First-principles data

* niobium germanide Nb10Ge7 (P-31m), N in an interstitial position: r²SCAN binding energy for single-N insertion 0.66 eV, lattice volume expansion due to a single nitrogen interstitial 2.2 Å3, net cell magnetic moment change ΔM for one added N atom 0.00 Bohr magnetons
* intermetallic Hf6Pd7Al16(100) (Fm-3m): r2SCAN+rVV10 E_surf 2.07 J m⁻²
* CaRuO3 (Pnma), (100) surface: r²SCAN E_surf 1.43 J m⁻²
* Cd1 Cu2 S4 Si1(010) (Pmn21), sites: 1: RPA, on RPBE's structures hydrogen adsorption energy in the random phase approximation 1.55 eV
* beryllium nickel oxide Be15NiO16 (P1): HSE computed band gap E_g 4.51 eV
* C3 N2 Nb1 Ti4 (R-3m): r²SCAN formation energy -1.32 eV atom⁻¹
* BeGeN2 (I-42d): an optimally tuned hybrid with spin-orbit coupling computed band gap E_g 4.98 eV; vs expt.: BeGeN2 (Pmc21): band gap = 4.9 eV (powder, diffuse reflectance)
* CdIn4As4S (R3m), (10-11) surface: r²SCAN E_surf 0.75 J m⁻²
* intermetallic PdCu3Ga8 (P4/mmm): r²SCAN calculated density 7.62 g/cc, energy relative to competing phases 25 meV atom⁻¹, crystal binding energy relative to isolated atoms 3.37 eV atom⁻¹, density of states at the Fermi energy 0.26 per eV per atom
* intermetallic Mn4Co3(001) (I4/mmm): r²SCAN vacuum work function 3.93 eV
* niobium arsenide Nb4As3 (Cmcm), (010) facet: r²SCAN E_surf 1.35 J m⁻²
* 1T-GeS2 (P-3m1), (0001) surface: r2SCAN+rVV10 E_surf 0.15 J m⁻²
* AsSe2 (C2): r²SCAN net magnetization 0.00 μ_B/atom
* holmium nickel aluminum carbide Ho8Ni16Al40C (Fmmm), no spin: r²SCAN calculated density 5.39 g/cc, density of states at the Fermi energy 0.302 per eV per atom
* Sc2Si2O7 (scandium pyrosilicate) (P21/c): r2SCAN+rVV10 formation energy -3.42 eV atom⁻¹
* Ca5Ac2 (I4/mmm), (107) surface: r²SCAN vacuum work function 3.01 eV
* yttrium bismuth chromium oxide Y16Bi15CrO48 (P1): r²SCAN formation energy -2.55 eV atom⁻¹
* SnS2 (Fd-3m), (331) surface: r²SCAN (remark: perhaps lowered by a distortion) E_surf 0.47 J m⁻²
* manganese vanadium germanide Mn2VGe (F-43m): the study of a magnetic slab (r2SCAN) surface enhancement of the magnetic moment of the most magnetic element 0.24 Bohr magnetons
* intermetallic NbNi12Ga3(114) (P4/mmm): r²SCAN E_surf 2.04 J m⁻²
* dolomite-type SrSn(BO3)2(10-14): r²SCAN ionization potential 6.36 eV
* intermetallic Li3LaPt2 (P6/mmm): r²SCAN calculated density 8.41 g/cc, energy relative to competing phases 78 meV atom⁻¹, crystal binding energy relative to isolated atoms 3.98 eV atom⁻¹, density of states at the Fermi energy 0.24 per eV per atom
* cesium tantalum sulfide CsTaS3 (P63mc), start: r²SCAN: GW (G₀W₀@r2SCAN) computed band gap E_g 1.49 eV
* calcium yttrium bismuth selenide CaYBiSe4 (P2/m), (111) facet: r²SCAN ionization potential 4.83 eV